Computed values

Ga4Al4N7P (space group Cm), -2.4% biaxial strain in the (010) plane by MACE-MPA-0+D3(BJ) (machine-learned potential) -> energy difference ΔE with respect to the unstrained lattice 12.96 meV atom⁻¹, mean in-plane stress σ_∥ (positive = tensile) -7.224 GPa
Sn2GeSi3N8 (space group Pm), -2% biaxial strain in the (010) plane by PBE -> energy difference ΔE with respect to the unstrained lattice 10.91 meV atom⁻¹, mean in-plane stress σ_∥ (positive = tensile) -6.679 GPa
Al2BN3, sheet, +2% biaxial strain in its plane by r2SCAN -> wavenumber of the lowest-lying optical phonon at the Brillouin zone centre (negative if imaginary) 224.9 cm-1
tetragonal K2SnCl6 (space group P4/mnc) by PBE -> crystal density 2.506 g/cm³, mean nearest-neighbour distance 2.662 Å, length of lattice vector a 7.182 Å, lattice constant c 10.52 Å, average Cl-site bond length (first coordination sphere) 2.473 Å [lab value: a = 7.058, c = 9.978 Å (diffraction); K2SnCl6 (cubic I1_1, Fm-3m): density 2.7 g/cm³]
ordered BaZr0.5Ti0.5O3 (space group P4/mmm), +3% biaxial strain in the (001) plane by PET-OMAD-S+D3(BJ) (machine-learned potential) -> energy difference ΔE with respect to the unstrained lattice 24.89 meV atom⁻¹, mean in-plane stress σ_∥ (positive = tensile) 9.356 GPa
ordered Mg0.25Zn0.75O (space group Amm2), -3.6% uniaxial strain along [010] by PBEsol (remark: doubtful) -> ⟨ε_∞⟩ 4.556, orientationally averaged refractive index in the long-wavelength limit 2.135
TiNbGa2 (space group Pmmm), -0.75% biaxial strain in the (001) plane by LDA -> wavenumber of the lowest-lying optical phonon at the Brillouin zone centre (negative if imaginary) 96.07 cm-1
CdZn2Te3 (space group C2221), +1.5% biaxial strain in the (100) plane by PET-OMAD-S+D3(BJ) (machine-learned potential) -> energy difference ΔE with respect to the unstrained lattice 2.199 meV atom⁻¹, mean in-plane stress σ_∥ (positive = tensile) 0.798 GPa
ScCuTi2O6 (space group I-42m) by optB88-vdW (remark: doubtful) -> reciprocal of the direction-averaged inverse hole effective mass 4.275 m₀
Pd5PtSn2 (space group Pmm2), at 2.5 GPa by LDA -> electronic density of states at the Fermi level N(E_F) 0.405 states/eV per atom
PtPdTe4 (space group P2/m) by PET-MAD-S 1.6 (machine-learned potential) (remark: without LO-TO splitting) -> maximum zone-center phonon frequency (no LO-TO splitting) 179 cm-1
FeO (space group I-4m2) by LDA -> length of lattice vector a 3.107 Å, lattice constant c 4.225 Å, crystal density 5.850 g/cm³, mean nearest-neighbour distance 1.879 Å, shortest Fe–neighbor distance in the first coordination shell 1.879 Å, maximum first-shell Fe–neighbour separation r_max 1.879 Å [lab value: FeO (wüstite, Fm-3m): density 5.7 g/cm³]